{"compound": "Fe7CoMnNi5", "space_group": "P4mm", "method": "GGA-PBEsol", "remark": "doubtful", "net spin moment [μB/atom]": 1.3}
{"compound": "spinel Co3O4", "method": "WC", "net spin moment [μB/atom]": 0.0}
{"compound": "SrNiO2", "space_group": "Cmcm", "system": "spins alternating (100) planes", "method": "GGA-PBEsol", "net spin moment [μB/atom]": 0.0}
{"compound": "FeTi2O3Se", "space_group": "Cm", "method": "GGA-PBEsol", "net spin moment [μB/atom]": 0.3}
{"compound": "CuCoPtNi", "space_group": "Pmmm", "system": "-1.5% biaxial strain in the (100) plane", "method": "GGA-PBEsol", "net spin moment [μB/atom]": 0.6}
{"compound": "MnMoP2", "space_group": "P-6m2, hexagonal", "system": "at 3 GPa", "method": "HSE", "net spin moment [μB/atom]": 0.0}
{"compound": "CaFe4MgO8", "space_group": "R3m, rhombohedral", "method": "GGA-PBE", "net spin moment [μB/atom]": 0.6}
{"compound": "Al5Co2MnNiPt", "space_group": "Pm, monoclinic", "method": "DFT-LDA", "net spin moment [μB/atom]": 0.1}
{"compound": "FeLi2O6Si2", "space_group": "C2/c, monoclinic", "method": "PBE+U", "net spin moment [μB/atom]": 0.4}
{"compound": "Cu3Fe3SSe5", "space_group": "P3m1, trigonal", "system": "+2% biaxial strain in the (0001) plane", "method": "rev-vdW-DF2", "net spin moment [μB/atom]": 0.6}
{"compound": "FeMnNi3Pd3", "space_group": "Pmmm, orthorhombic", "system": "+2.4% uniaxial strain along [010], other dimensions held", "method": "r²SCAN", "net spin moment [μB/atom]": 1.3}
{"compound": "CrO6TiTl4", "space_group": "C2/c, monoclinic", "method": "r²SCAN", "net spin moment [μB/atom]": 0.3}
{"compound": "normal spinel Fe2O4Ti", "experiment": "saturation moment per atom 0.0514 μB (spinel)", "method": "r²SCAN", "net spin moment [μB/atom]": 1.1}
{"compound": "CrLi3S4", "space_group": "P-43m, cubic", "method": "r²SCAN", "net spin moment [μB/atom]": 0.1}
{"compound": "AlB2Mn2 MAB phase", "method": "SCAN", "net spin moment [μB/atom]": 0.2}
{"compound": "PtNi6", "space_group": "C2/m", "system": "spins ferromagnetic", "method": "DFT-LDA", "net spin moment [μB/atom]": 0.5}
{"compound": "TiNbO4", "space_group": "P-4m2", "system": "at 3 GPa", "method": "HSE", "net spin moment [μB/atom]": 0.2}
{"compound": "Co2Ge2PdRu", "space_group": "P-6m2, hexagonal", "method": "DFT-LDA", "net spin moment [μB/atom]": 0.0}
{"compound": "Co3In2O2", "space_group": "R-3m", "method": "r²SCAN", "net spin moment [μB/atom]": 0.1}
{"compound": "Co2Fe3Ni", "space_group": "P4/mmm, tetragonal", "system": "+3% uniaxial strain along [001]", "method": "DFT-LDA", "net spin moment [μB/atom]": 2.0}
{"compound": "Co5Ge3Ni2Si", "space_group": "P-6m2, hexagonal", "method": "r²SCAN", "net spin moment [μB/atom]": 0.4}
{"compound": "MnFeP2S6", "system": "sheet", "method": "GGA-PBEsol", "net spin moment [μB/atom]": 0.5}
{"compound": "CoFeNi", "space_group": "P3m1, trigonal", "system": "+0.5% biaxial strain in the (0001) plane", "experiment": "unstrained Fe0.333Co0.333Ni0.333 (alloy, Fm-3m): saturation moment per atom 1.702 μB (5 K, SQUID magnetometry)", "method": "DFT-LDA", "net spin moment [μB/atom]": 1.6}
{"compound": "sidorenkite (CMnNa3O7P)", "system": "-1% uniaxial strain along [001]", "method": "PBE+U", "net spin moment [μB/atom]": 0.4}
{"compound": "Cl2Cu", "system": "2D sheet, +3% uniaxial strain in its plane, at right angles to a shortest lattice vector, other dimensions held", "method": "GGA-PBE", "remark": "doubtful", "net spin moment [μB/atom]": 0.0}
{"compound": "MgMnTe2", "space_group": "P-4m2, tetragonal", "method": "r²SCAN", "remark": "not the ground state", "net spin moment [μB/atom]": 1.2}
{"compound": "NiSi2Zr", "space_group": "P4/mmm, tetragonal", "system": "on the lattice of TiNiSi2", "method": "GGA-PBE", "net spin moment [μB/atom]": 0.0}
{"compound": "MoPtSe2Te2", "system": "2D sheet, on the lattice of ZrPtSe2Te2", "method": "GGA-PBEsol", "net spin moment [μB/atom]": 0.1}
{"compound": "gamma-MnSe", "method": "PBE0", "remark": "not the ground state", "net spin moment [μB/atom]": 2.5}
{"compound": "super-tetragonal BiFeO3", "system": "at 3 GPa", "experiment": "BiFeO3 (perovskite): saturation moment per atom 0.01 μB (in a saturating field, 5 K, weak ferromagnetism of canted antiferromagnet, epitaxial film, SQUID magnetometry)", "method": "rev-vdW-DF2", "net spin moment [μB/atom]": 0.0}
{"compound": "LiMn2S4", "space_group": "Fd-3m, cubic", "system": "-2.25% uniaxial strain along [110]", "method": "AM05", "net spin moment [μB/atom]": 0.7}
{"compound": "Mn2FeCo", "space_group": "P4/mmm", "system": "+2% uniaxial strain along [001]", "method": "GGA-PBEsol", "net spin moment [μB/atom]": 1.7}